formula, space group, case, functional, result, experiment
Cu1 S2 Sc1, "P3m1, trigonal", -, vdW-DF3-opt2, volume per atom 17.9 Å³/atom, volume 18.40 Å³/atom (diffraction)
spinel ZnGa2O4, "Fd-3m, cubic", -, an optimally tuned hybrid (PBE-based), short-range HFX fraction α_SR (tuned) 26.0 %; spatial spread of the Wannier orbital on which the hybrid functional is tuned 1.22 Å², -
B4 Dy2 Os1 W1, "Pmn2_1, orthorhombic", -, DFT-PBE, formation energy from the elements -0.50 eV/atom, -
F4 La2 Te1, "R-3m, rhombohedral", -, r²SCAN+U, "calculated smallest direct band-gap energy E_g,dir 2.40 eV", -
Ni2 Sn1 Zr1, "Fm-3m, cubic", -, DFT (r2SCAN), net magnetic moment μ 0.00 μB/atom, -
Cs5AuP2, P63/mmc, -, r²SCAN+rVV10, calculated density 4.87 g/cm3; cohesive energy (E_coh) 2.34 eV/atom, -
NaCaAs, P-62m, -, r²SCAN+rVV10, net magnetic moment μ 0.00 μB/atom, -
HgCdO2, C2/m, -, HSE06+D3, "calculated smallest direct band-gap energy E_g,dir 2.09 eV; calculated density 9.51 g/cm3; decomposition energy (negative if stable) -10 meV atom⁻¹", -
Ac1 F6 Rb3, "P2_1/c, monoclinic", -, DFT (r2SCAN), calculated bandgap 6.42 eV, -
Ge1 Mn1 P2, "I-42d, tetragonal", -, r²SCAN+rVV10, calculated bandgap 1.08 eV, -
Ag4 Na3 Te4, "P4mm, tetragonal", -, r²SCAN+rVV10, calculated density 5.77 g/cm3; decomposition energy (negative if stable) 36 meV atom⁻¹; cohesive energy (E_coh) 2.87 eV/atom; DOS at the Fermi level 0.45 per eV per atom, -
Bi1 Cd1 Ni4, "F-43m, cubic", -, DFT (r2SCAN), net magnetic moment μ 0.00 μB/atom, -
Ca1 Ir7 La1, "R-3m, rhombohedral", -, DFT-PBE, volume per atom 18.1 Å³/atom, -
F6 Fe1 Mg1, "I4/mmm, tetragonal", -, r²SCAN+U, largest site-resolved magnetic moment 3.31 μ_B; volume magnetization μ_0M 0.42 T; energetic preference for ferromagnetism over the lowest-lying alternative ordering 3.7 meV per magnetic atom, -
Mn1 O6 Se2, "P2_1/c, monoclinic", -, DFT (r2SCAN), calculated density 4.08 g/cm3; decomposition energy (negative if stable) -60 meV atom⁻¹; cohesive energy (E_coh) 4.01 eV/atom, -
KFeO2, I-42d, -, "r²SCAN+U fit to orders, Monte Carlo", Néel temperature from energy mapping 767 K, KFeO2 (Pbca): Néel temperature 983 K
K2C2O5, P21, -, hybrid DFT (HSE06), calculated bandgap 6.96 eV, -
Ba1 N2 O1 W1, "Pc, monoclinic", -, hybrid DFT (HSE06), calculated bandgap 1.90 eV, -
Lu1 P3 Y2, "P-3m1, trigonal", -, DFT (r2SCAN), net magnetic moment μ 0.00 μB/atom, -
Co1 Pd1, "P-6m2, hexagonal", -, DFT (r2SCAN), volume per atom 13.1 Å³/atom, -
H1 S1 U1, "P6_3/mmc, hexagonal", -, DFT-PBE, largest site-resolved magnetic moment 1.51 μ_B; volume magnetization μ_0M 0.00 T; abs((N_↑ − N_↓)/(N_↑ + N_↓)) at E_F 0.0 %; energetic preference for ferromagnetism over the lowest-lying alternative ordering -65 meV per magnetic atom, -
Cs2AuSb, Cmcm, -, DFT-PBE, volume per atom 44.1 Å³/atom, -
CaTh2I6, C2/m, -, hybrid DFT (HSE06), "calculated smallest direct band-gap energy E_g,dir 0.87 eV", -
H2 I2 O1, "C2/m, monoclinic", no spin, r²SCAN+D4, volume per atom 24.9 Å³/atom, -
Br2 Cs2 I2 Mg1, "Pnma, orthorhombic", -, r²SCAN+rVV10, calculated density 3.88 g/cm3; decomposition energy (negative if stable) 44 meV atom⁻¹; cohesive energy (E_coh) 3.05 eV/atom, -
β-GaSe, -, -, DFT-PBE, formation energy from the elements -0.59 eV/atom, "GaSe (P-6m2): formation enthalpy -159 kJ/mol, or -0.824 eV/atom (298 K)"
Ag1 Cu3 S2, "P2_1, monoclinic", -, DFT (r2SCAN), volume per atom 18.3 Å³/atom, -
Mg4CoO5, I4/m, -, r²SCAN+U, net magnetic moment μ 0.00 μB/atom, -
MnGeF7, P21, -, r²SCAN+U+rVV10, formation energy from the elements -2.62 eV/atom, -
BaSi5PN9, P1, -, DFT (r2SCAN), net magnetic moment μ 0.00 μB/atom, -
Ag2PdCl6, P-31m, -, DFT (r2SCAN), formation energy from the elements -0.61 eV/atom, -
F11 Li7 V2, "C2/m, monoclinic", -, r²SCAN+U, net magnetic moment μ 0.00 μB/atom, -